{"compound": "rhombohedral ZnSiAs2", "space_group": "R3m", "system": "P = 6 GPa", "method": "WC", "N(E) within ~0.2 eV of EF [states/eV per atom]": 0.147}
{"compound": "tetragonal ordered Si0.125Ge0.875", "space_group": "I-42m", "method": "HSE", "formation energy [eV/atom]": 0.0}
{"compound": "FeIr5", "space_group": "Cmmm", "system": "+2.4% uniaxial strain along [100]", "method": "r²SCAN", "mean atomic volume [Å³/atom]": 14}
{"compound": "cubic In6Al2O", "space_group": "Fm-3m", "method": "HSE03", "computed VBM–CBM gap [eV]": 0.0}
{"compound": "monoclinic Sn2CdO2Cl2", "space_group": "C2/m", "method": "r²SCAN+rVV10", "mean atomic volume [Å³/atom]": 21}
{"compound": "rhombohedral NaLaTe2", "space_group": "R-3m", "method": "DFT-LDA", "computed smallest valence-to-conduction band gap at the same k-point [eV]": 2.066}
{"compound": "trigonal ZrTiSn2C4", "space_group": "P3m1", "method": "r²SCAN+rVV10", "hole effective mass (harmonic mean over directions) [m₀]": 0.487}
{"compound": "SrCdCu4O6", "space_group": "Pmm2", "system": "+1.2% biaxial strain in the (001) plane", "method": "rMS-RPBEl", "N(E) within ~0.4 eV of EF [states/eV per atom]": 0.295}
{"compound": "Ca2AuAg", "space_group": "P4/mmm", "method": "PET-OMAD-S (machine-learned potential)", "remark": "without LO-TO splitting", "highest Γ-point phonon frequency [cm^-1]": 199}
{"compound": "monoclinic Y4Hf3ZrSb4", "space_group": "C2/m", "method": "HSE", "formation energy [eV/atom]": -0.9}
{"compound": "orthorhombic AlBNP", "space_group": "Pmm2", "system": "ε_[001] = +1.2%, uniaxial", "method": "PET-MAD-S 1.6 (machine-learned potential)", "remark": "doubtful: it relaxed to a cell whose proportions differ from the given one's by over 8%", "mean atomic volume [Å³/atom]": 11}
{"compound": "tetragonal La6MnZnN2", "space_group": "I4/mmm", "system": "(110) biaxial strain, ε = +2.4%", "method": "HSE", "magnetic moment [Bohr magnetons per atom]": 0.2}
{"compound": "monoclinic PbCd3TeSSe2", "space_group": "Cm", "method": "GW (G0W0@r²SCAN)", "computed VBM–CBM gap [eV]": 2.2}
{"compound": "zircon-type LuVO4", "system": "ε_[001] = +1.2%, uniaxial", "method": "PET-MAD-S 1.6 (machine-learned potential)", "mean atomic volume [Å³/atom]": 13, "lab value": "unstrained LuVO4 (I41/amd): volume = 12.80 Å³/atom (298 K, diffraction)"}
{"compound": "rhombohedral Mg2Zn3S2Te3", "space_group": "R3m", "method": "vdW-DF3-opt2", "remark": "doubtful: it includes the strain energy of another functional's geometry", "formation energy [eV/atom]": -0.8}
{"compound": "cubic Rb3SeO4H", "space_group": "P-43m", "method": "MACE-MPA-0 (machine-learned potential)", "minimum optical phonon frequency ω_min at the Γ point (imaginary modes negative) [cm^-1]": 46.19}
{"compound": "CaAl2C2", "space_group": "P-3m1", "method": "r²SCAN", "density ρ [g/cm³]": 3.022, "nearest-neighbor distance averaged over all atoms [Å]": 2.182, "cell length a [Å]": 3.461, "lattice constant c [Å]": 6.256, "average of the 18 shortest interatomic distances from the Ca site [Å]": 3.065}
{"compound": "trigonal GeSi5C5Sn", "space_group": "P3m1", "system": "P = 10 GPa", "method": "rMS-RPBEl", "N(E) within ~0.4 eV of EF [states/eV per atom]": 0.116}
{"compound": "tetragonal MoPd4", "space_group": "I4/m", "system": "+3% equibiaxial strain in (001), other strain components zero", "method": "r²SCAN", "minimum optical phonon frequency ω_min at the Γ point (imaginary modes negative) [cm^-1]": 121.3}
{"compound": "LiScO2", "space_group": "I-42d", "method": "DD-RSH-CAM", "computed VBM–CBM gap [eV]": 8.2}
{"compound": "monoclinic RuGe2", "space_group": "C2/m", "system": "P = 5 GPa", "method": "r²SCAN", "cell length a [Å]": 8.930, "b-axis lattice constant [Å]": 3.053, "lattice constant c [Å]": 7.607, "density ρ [g/cm³]": 9.024, "nearest-neighbor distance averaged over all atoms [Å]": 2.467, "shortest center-to-vertex distance in the Ru coordination polyhedron [Å]": 2.473}
{"compound": "orthorhombic La2Ru4SiGe3N2", "space_group": "Amm2", "method": "PET-OMat-S (machine-learned potential)", "remark": "doubtful: the cell and its end members may not have kept one structure", "formation energy referenced to the I4/mmm phases of LaRu2Si2N and LaRu2Ge2N [meV per atom]": 2.800}
{"compound": "hexagonal Rb3AgTe", "space_group": "P63/m", "system": "at the lattice parameters of Cs3AgTe", "method": "GGA-PBEsol", "remark": "doubtful", "N(E) within ~0.2 eV of EF [states/eV per atom]": 0.423}
{"compound": "trigonal MgCd7SSe7", "space_group": "P3m1", "method": "HSEsol+SOC", "computed VBM–CBM gap [eV]": 1.4}